Within DD-RSH-CAM, Ga2Al2P3Sb [C2] is found to have a computed Eg (direct) of 1.762 eV.
kesterite CZGeS (biaxially strained by -1.5% in the (110) plane) was studied in rev-vdW-DF2, where its computed Eg (direct) equals 0.367 eV. In the lab, unstrained Cu2ZnGeS4 (I-4) shows a band gap of 2.25 eV (single crystal, spectroscopic ellipsometry at room temperature).
gamma-phosphorus(V) nitride (-3% strain applied along the [100] axis) was studied in GLLB-SC, where its computed Eg (direct) equals 5.651 eV.
Within HSE06, Ba2InO3Br [P4/nmm, no. 129] is found to have a computed Eg (direct) of 3.803 eV.
KAg2PO3S [Cm, no. 8] was studied in r2SCAN, where its computed Eg (direct) equals 2.165 eV.
Sc2BAlN4 [P3m1, no. 156] was studied in DD-PBE0, where its computed Eg (direct) equals 3.968 eV.
Within BLYP+U, CoIr3Sb4Se4 [R3, no. 146] (using the CoIr3Sb4Te4 cell parameters) is found to have a computed Eg (direct) of 0.951 eV.
SrNbNO2 [I4cm, no. 108] (+1% strain applied along the [110] axis) was studied in r2SCAN0, where its computed Eg (direct) equals 3.885 eV, its E(ε) − E(0) equals 1.046 meV per atom and its uniaxial stress (+ tensile, − compressive) equals 2.541 GPa. When unstrained SrNbNO2 (perovskite, I4/mcm) is measured, the band gap is 1.8 eV (powder, UV-vis diffuse reflectance spectroscopy).
Within evGW0@PBEsol, LaScCu2O4 [P-3m1, no. 164] is found to have a computed Eg (direct) of 4.155 eV.
Within TASK, Mg2SeTe [R-3m] (-2.4% biaxial strain in the (0001) plane, other dimensions held) is found to have a computed Eg (direct) of 3.412 eV.
Within vdW-DF-cx, Cs2AgIrCl6 [Fm-3m, no. 225] is found to have a computed Eg (direct) of 0.543 eV.
Cd2GeS4 [I-4, no. 82] was studied in HSE06, where its computed Eg (direct) equals 2.816 eV.
Within HSE06, BaMgAsF [P4/nmm, no. 129] is found to have a computed Eg (direct) of 2.227 eV.
Li2PbGeSe2S2 [Fmm2, no. 42] was studied in HSE06, where its computed Eg (direct) equals 2.736 eV.
Within DD-r2SCANH, open-framework elemental silicon (Si24) [Cmcm, no. 63] (+1.6% strain applied along the [010] axis) is found to have a computed Eg (direct) of 1.221 eV. When unstrained Si (Cmcm) is measured, the smallest direct gap is 1.51 eV (single crystal, optical absorption).
Within vdW-DF-C09, BaSrMgB2O6 [Cm, no. 8] is found to have a computed Eg (direct) of 4.635 eV.